Computed values

[r2SCAN] cubic Zn₃PtY₄ [Im3̄m]: ΔH_f = -0.62 eV/atom
[r2SCAN+rVV10] rhombohedral Al₂ScN₃ [R3m]: calculated minimum direct band gap = 3.57 eV
[r2SCAN] trigonal SnTi₄C₃ [P3m1]: ΔH_f = -0.90 eV/atom
[r2SCAN] tetragonal Sc₂PbBaO₅ [P4mm]: calculated minimum direct band gap = 2.57 eV
[HSE06+D3] GaNH2 [P3m1]: calculated VBM–CBM gap = 4.97 eV
[r2SCAN+rVV10] rhombohedral In₂HgSe₂ [R3̄m]: cell volume per atom = 30.8 Å³/atom
[r2SCAN+rVV10] trigonal Mg₂SrAs₂ [P3̄m1]: cell volume per atom = 24.8 Å³/atom
[PBE] tetragonal ZnNi(CN)₄ (zinc nickel cyanide) [I4̄m2]: cell volume per atom = 23.6 Å³/atom
[phonons alone in r2SCAN, at 300 K] cubic SnPd₂Li [Fm3̄m]: electron λ_mfp (300 K, r2SCAN) = 11.2 nm
[optB86b-vdW] rhombohedral HgPb₂Br₆ [R3̄]: density = 6.09 g/cm^3, energy above the lowest-energy combination of other phases = 31 meV per atom
[LDA] orthorhombic CuAl₂ (copper dialuminide) [Pnma]: density = 4.58 g/cm^3, electronic density of states at the Fermi level N(E_F) = 0.30 per eV per atom; vs experiment: CuAl2 (θ, I4/mcm): density 4.27 g/cm³
[PBEsol] hexagonal OsZrP [P6̄2m]: ρ(300 K) = 170.0 μΩ-cm
[r2SCAN] cubic Rh₂ZrMg [Fm3̄m]: net magnetic moment μ = 0.00 μB per atom
[HSE06] cubic ThPN₃ [Pm3̄m]: density = 10.29 g/cm^3
[r2SCAN+rVV10 with independent particles and HSE06's gap] rhombohedral BaNa₃KP₂ [R3m]: ion-clamped dielectric constant within the independent-particle approximation (IPA) = 6.93, variation of the optical absorption onset with polarisation = 0.01 eV, absorption coefficient at 589 nm = 7.39 per μm
[r2SCAN] MoPt2 [Immm]: cell volume per atom = 15.1 Å³/atom; vs experiment: volume 15.06 Å³/atom (diffraction)
[r2SCAN+U] monoclinic Li₃CrO₄ (lithium chromate(V)) [P2/c]: cell volume per atom = 8.2 Å³/atom
[r2SCAN] BaCaPt [Pnma], no spin: density = 6.06 g/cm^3, cohesion energy = 3.97 eV/atom, electronic density of states at the Fermi level N(E_F) = 0.221 per eV per atom
[PBE] rhombohedral NbSnS₂ [R3̄m]: density = 5.31 g/cm^3, energy above the lowest-energy combination of other phases = 111 meV per atom, cohesion energy = 4.86 eV/atom, electronic density of states at the Fermi level N(E_F) = 0.46 per eV per atom; vs experiment: NbSnS2 (P63/mmc): density 5.51 g/cm³ (X-ray density, X-ray powder diffraction)
[r2SCAN] orthorhombic V₄Cs₂O₁₁ [Pmm2]: ΔH_f = -2.55 eV/atom
[HSE06] trigonal Zn₂SrP₂ [P3̄m1]: calculated minimum direct band gap = 1.79 eV; vs experiment: smallest direct gap 1.89 eV (powder, diffuse reflectance)
[r2SCAN] rhombohedral IrScTe₆ [R3̄]: ΔH_f = -0.40 eV/atom
[r2SCAN+rVV10] Ga3Te4Cl [P21/m]: cell volume per atom = 31.1 Å³/atom
[r2SCAN] C15 CaNi2 [Fd-3m] (remark: the magnetic order is undecided): net magnetic moment μ = 0.13 μB per atom
[r2SCAN] hexagonal FeHf₆Sb₂ [P6̄2m]: density = 12.28 g/cm^3, energy above the lowest-energy combination of other phases = -19 meV per atom, cohesion energy = 5.76 eV/atom, electronic density of states at the Fermi level N(E_F) = 0.72 per eV per atom
[Boltzmann equation in PET-MAD, on a structure that the potential relaxed and DFT didn't] monoclinic InBi₂NaO₆ [P2₁], temperature: 300: MLIP-BTE fraction of phonon thermal conductivity arising from intermode tunneling at 300 K = 44 %, Γ_4ph/Γ_total of heat-carrying modes (300 K, BTE, ML potential) = 16 %, phonon MFP at 50% of cumulative κ_L at 300 K from the Boltzmann transport equation with an MLIP = 8.6 nm
[r2SCAN] rhombohedral BiAc₂I [R3̄m]: density = 8.27 g/cm^3, energy above the lowest-energy combination of other phases = 96 meV per atom, cohesion energy = 3.83 eV/atom, electronic density of states at the Fermi level N(E_F) = 0.69 per eV per atom
[r2SCAN+rVV10, for the best-conducting or the mean polarisation] cubic ThTe (thorium monotelluride) [Pm3̄m]: first plasmon energy E_p (best-conducting or mean polarisation) = 15.74 eV
[a learned potential, on a structure that the potential relaxed and DFT didn't] monoclinic Zn₂TeCl₂O₃ [P2₁/m]: MLIP-relaxed volume (no DFT relaxation) = 16.95 Å³/atom, MLFF formation energy E_form of the MLFF-optimised structure without DFT re-optimisation = -1.439 eV/atom, MLIP energy above competing phases (MLIP-relaxed structure, no DFT relaxation) = 25 meV per atom; vs experiment: Zn2TeCl2O3 (Pccn): volume 19.34 Å³/atom (123 K, diffraction)
[r2SCAN+rVV10] orthorhombic In₂BaTe₄ [Cccm]: largest principal effective mass of holes = 1.15 m0, splitting between the top two valence bands at the VBM = 0.02 eV, minimum energy separation to the next conduction band for states near the CBM = 0.92 eV, smallest separation ΔE_min to the next band for near-edge hole states = 0.00 eV
[r2SCAN] Os2Be [I4/mmm]: net magnetic moment μ = 0.00 μB per atom
[r2SCAN] ScNiPH [P3m1]: calculated VBM–CBM gap = 0.00 eV